First-principles data

Task: estimate the GGA-PBEsol result for Ga₃PO₇ (R3m).
Answer: unit cell dimension a 7.918 Å and unit cell dimension c 6.762 Å
Measurements on it find a = 7.885, c = 6.727 Å (293 K, diffraction).

Task: estimate the GGA-PBE result for Hf₄C₃N (Pm-3m) (remark: doubtful: it includes the strain energy of another functional's geometry).
Answer: HfC–HfN mixing energy (Fm-3m endmembers as reference) -59.09 meV atom⁻¹

Task: estimate the RPBE result for a silver substitutional on tin (AgSn) in SnGe₂O₆ (C2) (substituted fraction x = 1/4) (remark: doubtful: it includes the strain energy of another functional's geometry).
Answer: ΔE_sub 7.1 eV

Task: estimate the MACE-MPA-0 (machine-learned potential) result for scandium indium gallium oxide (ScInGa₂O₆) (R3).
Answer: volume 11 Å³ per atom

Task: estimate the GGA-PBEsol result for cobalt nickel silicide (CoNiSi₄) (R-3m).
Answer: volume 13 Å³ per atom

Task: estimate the GGA-PBEsol result for chromium iron nickel sulfide (CrFeNi₄S₈) (F-43m).
Answer: DOS within ~0.4 eV of EF 0.621 states/eV per atom and FeNi₂S₄–CrNi₂S₄ mixing energy (Fd-3m endmembers as reference) 6.633 meV atom⁻¹

Q: What does GGA-PBEsol give for a germanium substitutional on arsenic (GeAs) in InAlAsSb (R3m) (substituted fraction x = 1/7)?
A: The DOS within ~0.4 eV of EF is 0.133 states/eV per atom.

Q: What does DFT-LDA give for Cd₂SeTe (P3m1) (remark: doubtful: the gap is so narrow that the bands may be crossed or inverted)?
A: The theoretical direct band gap is 0.032 eV.

Task: estimate the GGA-PBEsol result for the (100) face of lead tin selenide (PbSn₄Se₅) (I4/mmm) (4.2-Å-thick slab).
Answer: avg. NN distance rNN 2.759 Å, film thickness (nucleus to nucleus) 2.203 Å and minimum atomic pair distance r_min 2.747 Å

Task: estimate the WC result for TiNbCN (P4/mmm).
Answer: DOS within ~0.2 eV of EF 0.387 states/eV per atom and average Fermi velocity 7.122 10⁵ m/s

Q: What does DFT-LDA give for a neutral vacant platinum site (VPt) (next to 4 Ge, 4 Pt and 2 Si) in Pt₂GeSi (Pmc2₁) (periodic cell with 32 atoms)?
A: The average outward breathing displacement of the defect's nearest neighbours is -0.097 Å and the maximum host-atom displacement Δr_max is 0.264 Å.

Task: estimate the r2SCAN meta-GGA result for the (010) face of titanium tantalum silicide (TiTaSi₂) (P-6m2) (8.7-Å-thick slab).
Answer: DOS within ~0.2 eV of EF 0.628 states/eV per atom

Q: What does GGA-PBEsol give for a hafnium substitutional on zirconium (HfZr) in Zr-Cu compound ZrCu₅ (F-43m) (substituted fraction x = 1/4)?
A: The unit cell dimension a is 6.789 Å, the avg. dopant–NN distance (16 neighbors) is 2.836 Å and the relative change in volume per atom is -0.290 %.

Q: What does PBE+D3(BJ) give for an atomically thin sheet of Mo₄STe₇ (Pm) (2-layer) (remark: doubtful)?
A: The electron work function is 4.4 eV.

Task: estimate the GGA-PBEsol result for a germanium substitutional on aluminum (GeAl) (5-fold site) in Sr-Al compound SrAl₄ (I4/mmm) (2.78% Ge doping).
Answer: unit cell dimension a 4.425 Å, unit cell dimension c 11.14 Å, avg. dopant–NN distance (5 neighbors) 2.636 Å and relative change in volume per atom -0.238 %

Q: What does GGA-PBEsol give for an atomically thin sheet of hafnium tin molybdenum sulfide (HfSnMoS₆)?
A: The valence band maximum below the vacuum level is 5.8 eV.

Q: What does PBE+D3(BJ) give for a sheet of Pt4SeS7 (P3m1) (1 layer)?
A: The cleaving energy is 0.6 J/m2.

Q: What does HSE06@PBE give for rubidium thallium telluride (RbTlTe) (Pnma)?
A: The theoretical direct band gap is 1.897 eV.

Task: estimate the DFT-LDA result for an atomically thin sheet of ZrSSe (P3m1) (5-layer) (remark: doubtful).
Answer: valence band maximum below the vacuum level 6.0 eV

Task: estimate the GGA-PBEsol result for TeO₂ (P4₃2₁2).
Answer: unit cell dimension a 4.821 Å and unit cell dimension c 7.446 Å
When TeO2 (P43212) is measured, a = 4.79 Å (α (paratellurite), single crystal).

Task: estimate the DFT-LDA result for an atomically thin sheet of platinum tin molybdenum selenide (PtSnMoSe₆) (R3) (1L) (remark: doubtful).
Answer: CBM depth below vacuum 5.0 eV

Q: What does GGA-PBE give for a neutral oxygen interstitial (Oᵢ) in GeO₂ (Pa-3) (O-rich limit, 24-atom supercell)?
A: The formation energy E_f is 4.9 eV.

Q: What does MACE-MPA-0 (machine-learned potential) give for In₂Ga₂AlSb₂As₃ (Cm)?
A: The volume is 28 Å³ per atom.

Task: estimate the GGA-PBE result for a neutral As vacancy (next to 1 Al and 3 Ga) in GaAlNAs (P3m1) (32-atom cell, from the pure elements).
Answer: formation energy E_f 1.2 eV